DFT results

Q: What does r2SCAN meta-GGA give for rhombohedral LiAuCl₂ [R3̄m, no. 166] (remark: doubtful)?
A: The c-axis length is 19.20 Å.

Q: What does vdW-DF give for CuFeP [P-62m] (at 4 GPa)?
A: The magnetization M is 0.62 μB/atom.

Q: What does SevenNet-l3i5 (machine-learned potential) give for rhombohedral Sc₂BiAlO₆ [R3, no. 146]?
A: The K0 is 142 GPa.

Task: estimate the PET-OMat-S (machine-learned potential) result for NaInO2 [R-3m] (remark: doubtful: the cell is unstable against strain in DFT).
Answer: C11 139.5 GPa, C12 47.66 GPa, C13 32.57 GPa, C33 230.5 GPa and C44 -10.22 GPa

Task: estimate the GGA-PBEsol result for trigonal ordered HgS₀.₂₅Se₀.₅Te₀.₂₅ [P3m1, no. 156] (on the lattice of Cd4SSe2Te).
Answer: lowest optical phonon frequency at Γ (imaginary shown as negative) 13.56 cm-1

Task: estimate the GGA-PBE result for monoclinic Fe₆Co [C2/m, no. 12] (-0.5% uniaxial strain along [001]).
Answer: average volume per atom 11.5 Å³ per atom

Task: estimate the GW (G₀W₀@PBE) result for cubic CsI [Pm3̄m, no. 221] (on the lattice of CsBr).
Answer: calculated Eg (direct) 5.764 eV
When unstrained CsI (Pm-3m) is measured, the band gap is 6.2 eV.

Q: What does GFN1-xTB (tight binding) give for monoclinic WMo₂ReS₈ [Cm, no. 8] (-4.5% uniaxial strain along [010]) (remark: doubtful: it relaxed to a cell whose proportions differ from the given one's by over 8%)?
A: The calculated bandgap is 0.00 eV.

Task: estimate the revPBE result for cubic Mn₄N [P4̄3m, no. 215].
Answer: calculated bandgap 0.00 eV

Q: What does r2SCAN meta-GGA give for ScBi2AlO6 [P-6m2]?
A: The C13 is 131.8 GPa, the C33 is 236.5 GPa, the C44 is 87.69 GPa, the νH is 0.362, the polycrystalline longitudinal sound velocity is 5.630 km s⁻¹ and the isotropic aggregate VS is 2.619 km s⁻¹.

Q: What does GGA-PBEsol give for BaSrTi2O6 [Cm] (-0.8% biaxial strain in the (010) plane)?
A: The calculated bandgap is 1.94 eV.
Measurements on Ba0.5Sr0.5TiO3 (alloy, Pm-3m) find an optical gap of 3.96 eV (film).

Q: What does PET-OMat-S (machine-learned potential) give for sinoite (Si₂N₂O) (-1% biaxial strain in the (001) plane)?
A: The average volume per atom is 11.9 Å³ per atom.
Experiment gives unstrained Si2N2O (Cmc21) a volume of 11.70 Å³/atom (diffraction).

Q: What does GGA-PBE give for ψ-Au₃In₂ (-0.5% uniaxial strain along [11-20])?
A: The unit-cell parameter a is 4.708 Å, the c-axis length is 5.762 Å, the density ρ is 12.38 g/cm3, the mean nearest-neighbour distance is 2.833 Å, the distance from indium to the closest atom in its first coordination shell is 2.811 Å and the maximum first-shell In–neighbour separation r_max is 3.419 Å.
In experiments on unstrained Au3In2 (P-3m1), a = 4.537, c = 5.659 Å (X-ray diffraction).

Task: estimate the r2SCAN meta-GGA result for hexagonal HfV₅N₆ [P6̄m2, no. 187].
Answer: mean density of states in a window of roughly ±0.4 eV centred on EF 0.379 states/eV per atom

Task: estimate the GGA-PBEsol result for trogtalite (CoSe₂).
Answer: average volume per atom 15.6 Å³ per atom
Measurements on it find a volume of 16.76 Å³/atom (diffraction).

Task: estimate the HSE06@PBE result for monoclinic K₄P₃Br₃ [Cm, no. 8].
Answer: calculated bandgap 2.64 eV